| Crystal | Space group | System | Functional | Remark | Result | measured |
|---|---|---|---|---|---|---|
| ordered AlAs0.5Sb0.5 | P-4m2 | - | PBEsol | - | volume per atom 25.9 Å^3/atom | - |
| AlBN2 | R3m | biaxial ε∥ = +3%, (0001) plane | PET-OMat-S (machine-learned potential) | - | volume per atom 8.7 Å^3/atom | - |
| rocksalt SrS | - | under 3 GPa pressure | PBE | - | volume per atom 26.7 Å^3/atom | SrS (Fm-3m) at ambient pressure: volume 27.27 Å³/atom (diffraction) |
| ZnO (zinc oxide) | - | biaxial ε∥ = -2.25%, (0001) plane | PBEsol | - | conduction-band effective mass 0.13 m0 | unstrained ZnO (wurtzite, P63mc): electron mass 0.24 m_e |
| YC2 (yttrium carbide) | P6/mmm | constrained to the YB2 lattice | PBEsol | doubtful | mean Fermi speed 6.529 10⁵ m/s | - |
| Ta2NbCN2 | Amm2 | - | LDA | - | average DOS within approximately ±0.2 eV of the Fermi level 0.234 states/eV per atom | - |
| Pd | - | uniaxial strain ε = +2.4% along [001] | PBE | - | volume per atom 15.4 Å^3/atom | unstrained Pd (Fm-3m): volume 14.71 Å³/atom (diffraction) |
| ordered In0.5Ga0.5N | P3m1 | (0001) biaxial strain, ε∥ = -3%, ε⊥ = 0 | PBEsol | - | calculated band gap Eg 0.40 eV | In0.5Ga0.5N (alloy, wurtzite, P63mc): band gap 1.75 eV (film, 295 K, optical absorption) |
| KTiS2 (potassium titanium sulfide) | P-3m1 | - | r²SCAN | without LO-TO splitting | highest optical phonon frequency at Γ 388 cm-1 | - |
| cubic perovskite BaLiF3 | - | - | PET-OMat-S (machine-learned potential) | - | average κL at 300 K 2.204 W m-1 K-1; isotopically pure lattice thermal conductivity κ_pure at 300 K, averaged over x, y and z 2.213 W m-1 K-1 | - |
| K2PtC2 | P-3m1 | - | HSE06 | - | calculated Eg^dir 1.580 eV | - |
| GaBAsSb | R3m | biaxial ε∥ = +2.4%, (0001) plane | PBEsol | - | K0 69 GPa | - |
| SiGe | P-3m1 | +1.2% uniaxial strain along [0001] | PBEsol | - | K0 78 GPa | - |
| Al2NP | Pmc2_1 | - | PBEsol | - | harmonic average of the effective mass of holes over crystal directions 0.441 m0; shear modulus (VRH average) 63.81 GPa; Young's modulus (Voigt–Reuss–Hill average) 164.1 GPa; ν_VRH 0.286; empirically predicted hardness HV 9.635 GPa | - |
| B2NP | Cm | - | PBE+D3(BJ) | - | min. optical phonon freq. at Γ (imag. as negative) 280.2 cm-1 | - |
| HfNi2Si2 (hafnium nickel silicide) | I4/mmm | - | PBEsol | - | ΔHf -0.83 eV atom⁻¹ | - |